* TaMoInC in P-3m1, No. 164: PBEsol (remark: without LO-TO splitting) ω_max(Γ) 688 cm^-1
* NbIn3 in I4/mmm, No. 139: PET-OMat-S (machine-learned potential) (remark: without LO-TO splitting) ω_max(Γ) 162 cm^-1
* Be2Cd2HgS5 in R3m: r2SCAN (remark: without LO-TO splitting) ω_max(Γ) 631 cm^-1
* SrYCuSe3 in Cmcm, No. 63: HSE06 (remark: without LO-TO splitting) ω_max(Γ) 208 cm^-1
* LiNi2P2 in I4/mmm, No. 139, +3% equibiaxial strain in (001): r2SCAN (remark: without LO-TO splitting) ω_max(Γ) 465 cm^-1
* Zn2Cd4SeTe5 in P3m1, +3% biaxial strain in the (0001) plane, other dimensions held: HSE06 (remark: without LO-TO splitting) ω_max(Γ) 207 cm^-1
* VSi5C6 in P3m1: PBEsol (remark: without LO-TO splitting) ω_max(Γ) 893 cm^-1
* rock-salt CaO in Fm-3m, +0.8% biaxial strain in the (111) plane: r2SCAN (remark: without LO-TO splitting) ω_max(Γ) 276 cm^-1 [measured: unstrained CaO (Fm-3m): highest zone-centre phonon 295 cm⁻¹ (infrared dielectric response)]
* Ag3SO4F in P-43m, -1% uniaxial strain along [110]: r2SCAN (remark: without LO-TO splitting) ω_max(Γ) 1058 cm^-1
* Ir2CuNiAl4 in C222, No. 21: PBEsol (remark: without LO-TO splitting) ω_max(Γ) 506 cm^-1
* Sn3Ge2C in I-4m2, No. 119: PBEsol (remark: without LO-TO splitting) ω_max(Γ) 438 cm^-1
* SrSnTe2 in R-3m: r2SCAN (remark: without LO-TO splitting) ω_max(Γ) 134 cm^-1
* Rb2ScO6Cl in Fm-3m: MACE-MPA-0 (machine-learned potential) (remark: without LO-TO splitting) ω_max(Γ) 494 cm^-1
* NaAlSe2 in R-3m, No. 166: PBEsol (remark: without LO-TO splitting) ω_max(Γ) 372 cm^-1
* Ga2BP3 in Cmc21: PBEsol (remark: without LO-TO splitting) ω_max(Γ) 702 cm^-1
* Ge2BiGaTe5 in Cm, No. 8: MACE-MPA-0 (machine-learned potential) (remark: without LO-TO splitting) ω_max(Γ) 169 cm^-1